First-principles data

crystal  symmetry  system  method  remark  result  experimental value
ordered Sc₀.₆In₀.₄N  R-3m  C dopant on a N site (C_N) (site 1 of 3), C doping level: 20%  GGA-PBEsol  -  unit-cell parameter a 3.238 angstrom; c-axis lattice parameter 39.68 angstrom; doped-site bond distance d_avg, averaged over the 6 nearest neighbours 2.343 angstrom; relative change in volume per atom 2.248 %  -
TiVO₄(100) slab  Cmmm  film 9.7 angstroms in thickness  GGA-PBE  -  electronic density of states near the Fermi level (within about 0.2 eV) 0.322 states/eV per atom; spin polarization near EF 97.90 %; largest local magnetic moment (spin contribution) 0.971 Bohr magnetons  -
cadmium metaarsenate(11-20) slab  P-31m  film 4.9 angstroms in thickness  GGA-PBEsol  -  CBM depth below vacuum 5.40 eV  -
SnGeSiN₄  Pm  C dopant on a N site (C_N) (site 8 of 8), C doping level: 12.5%  GGA-PBE  -  calculated energy of the lowest unoccupied state relative to the highest occupied state 0.610 eV  -
TiIrSi₂  P2₁/m  -  r²SCAN  -  ΔEf -0.63 eV atom⁻¹  -
Mg3Sb2  P-3m1  neutral Mg vacancy (6-fold site), 30-atom cell  GGA-PBEsol  doubtful  total spin moment per cell 0.137 Bohr magnetons; largest local magnetic moment (spin contribution) 0.011 Bohr magnetons  -
MgZnO2  I41/amd  (001) surface, 6.4 Å film  GGA-PBEsol  -  CBM depth below vacuum 3.24 eV  -
Ti₂CoNiSi₂  Pmn2₁  -  PW91  -  electronic density of states near the Fermi level (within about 0.4 eV) 0.706 states/eV per atom  -
Ti₇Nb₃Si₆  P-62m  Sc dopant on a Ti site (Sc_Ti) (15-fold site), site fraction 1/14  r²SCAN  -  unit-cell parameter a 7.490 angstrom; c-axis lattice parameter 5.129 angstrom; doped-site bond distance d_avg, averaged over the 15 nearest neighbours 3.052 angstrom; relative change in volume per atom 1.105 %  -
TaVS₅  Pmm2  ultrathin sheet, 2 monolayers  GGA-PBE  doubtful  electron work function 5.83 eV  -
CoPtNi₆Si₈  Pm  -  PET-OMat-S (machine-learned potential)  -  speed of sound (shear waves, polycrystal) 3.132 km s⁻¹; elastic-constant Debye temperature TD 450.4 K  -
LuCuAuIn  F-43m  -  r²SCAN  -  mean atomic volume 18.8 Å³ per atom  -
TiSiC2  P63mc  -  GGA-PBEsol  -  electron effective mass m* 0.36 m_0  -
ordered Si₀.₃₇₅Ge₀.₆₂₅  Cm  Sb dopant on a Si site (Sb_Si) (next to 1 Ge and 3 Si), Sb doping level: 8.33%  GGA-PBEsol  -  unit-cell parameter a 14.68 angstrom; unit cell dimension b 4.004 angstrom; c-axis lattice parameter 6.842 angstrom; doped-site bond distance d_avg, averaged over the 4 nearest neighbours 2.605 angstrom; relative change in volume per atom 2.173 %  -
NaLiTaNbO₆  R3  -  GGA-PBEsol  -  unit-cell parameter a 5.281 angstrom; c-axis lattice parameter 14.84 angstrom  -
MoTe2  -  As substituting for Te in a sheet, 12.5% As  GGA-PBE  doubtful: the moment doesn't fit the electron count, so bands are partly filled on this k-mesh  total spin moment per cell 0.637 Bohr magnetons; largest local magnetic moment (spin contribution) 0.104 Bohr magnetons  -
Ta₃VZr₄C₄N₄  P3m1  -  r²SCAN  -  calculated band gap Eg 0.00 eV  -
In5As4Sb  Cm  neutral Sb interstitial, 30-atom cell  GGA-PBEsol  -  maximum change in position of a host atom 2.317 angstrom  -
CoNi2Cu2  I4/mmm  (110) surface, 7.0 Å film  optB88-vdW  -  magnetic moment 0.56 μ_B/atom  -
In3Ga3P2As4  P2  C substituting for P, 1 in 4  GGA-PBE  -  unit-cell parameter a 5.752 angstrom; unit cell dimension b 5.866 angstrom; c-axis lattice parameter 9.213 angstrom; doped-site bond distance d_avg, averaged over the 4 nearest neighbours 2.154 angstrom; relative change in volume per atom -4.018 %  -
Cs₂SiSe₃  C2/m  Al dopant on a Si site (Al_Si), Al doping level: 16.7%  PBE+D3(BJ)  doubtful  total spin moment per cell 0.000 Bohr magnetons; largest local magnetic moment (spin contribution) 0.000 Bohr magnetons  -
orthorhombic molybdenum hemicarbide  -  -  GGA-PBEsol  -  unit-cell parameter a 4.713 angstrom; unit cell dimension b 6.009 angstrom; c-axis lattice parameter 5.177 angstrom; mass per unit volume 9.239 g/cm^3; average nearest-neighbor distance ⟨dNN⟩ 2.085 angstrom; shortest interatomic distance 2.085 angstrom  a = 4.731 Å (powder XRD, on the paper's own axes), density = 9.18 g/cm³ (orthorhombic, 298 K)
PtPd₅Si₃  Amm2  -  GGA-PBE  -  ΔEf -0.70 eV atom⁻¹  -
HfVO₄  Pc  -  GGA-PBE  -  unit-cell parameter a 4.913 angstrom; unit cell dimension b 4.937 angstrom; c-axis lattice parameter 5.354 angstrom; mass per unit volume 7.551 g/cm^3; average nearest-neighbor distance ⟨dNN⟩ 1.911 angstrom; lattice parameter β (conventional cell) 96.27 deg  -
β-Ga2O3  C2/m  (100) surface, 6.0 Å film  optB86b-vdW  -  E_vac − E_VBM 7.23 eV  -
CuBiOTe  P4/nmm  neutral Te-on-Bi antisite, 32-atom cell, from the pure elements  GGA-PBE  -  formation energy 2.08 eV  -
ordered Sn₀.₅Si₀.₅O₂  Cmmm  Zr dopant on a Sn site (Zr_Sn), +2% (001) epitaxial strain ({001} in tetragonal indexing), dopant fraction 1/4  GGA-PBEsol  -  unit-cell parameter a 6.400 angstrom; unit cell dimension b 6.564 angstrom; c-axis lattice parameter 2.923 angstrom; doped-site bond distance d_avg, averaged over the 6 nearest neighbours 2.069 angstrom; relative change in volume per atom 0.122 %  -
WMoSi4  C2/m  neutral Si vacancy (next to 3 Mo, 5 Si and 2 W), 36-atom cell, from the pure elements  WC  doubtful: it includes the strain energy of another functional's geometry  formation energy 2.92 eV  -
stannic oxide(100) slab  P4₂/nmc  film 7.2 angstroms in thickness  LDA  -  calculated smallest direct gap 0.406 eV  bulk SnO2 (rutile, P42/mnm): band gap = 3.8 eV (powder, UV-vis-NIR diffuse reflectance)
rock-salt zirconium mononitride(001) slab  Fm-3m  film 11.4 angstroms in thickness  r²SCAN  -  electronic density of states near the Fermi level (within about 0.2 eV) 0.314 states/eV per atom  -
In₂GaAlAs₄(010) slab  Cm  film 10.4 angstroms in thickness  SevenNet-l3i5 (machine-learned potential)  -  surface formation energy 0.50 J/m^2  -
1T-TiSe2  P-3m1  sheet, 3 layers  PBE+D3(BJ)  -  cleavage energy 0.60 J/m^2  -